- IrPb [P6₃/mmc, hexagonal]: PET-MAD-S 1.6 (machine-learned potential) elastic constant C44 74.90 GPa, Poisson's ratio (Hill average) 0.346, longitudinal speed of sound in a polycrystal 3.451 km/s, transverse speed of sound in a polycrystal 1.674 km/s, elastic Debye temperature 202.5 K
- Pd8Sn2Bi [C2/m], +0.8% uniaxial strain along [100]: BEEF-vdW density of states within about 0.4 eV of the Fermi level 0.448 states/eV per atom
- C4Cl4S3 [P-1], -0.75% biaxial strain in the (001) plane: r²SCAN+D3(BJ) volume 20 Å³ per atom [observed: unstrained C4Cl4S3 (P-1): volume 21.18 Å³/atom (180 K, diffraction)]
- Ti₂FeIr₂CuGa₂ [P4̄m2, tetragonal]: BEEF-vdW net moment 0.2 μB per atom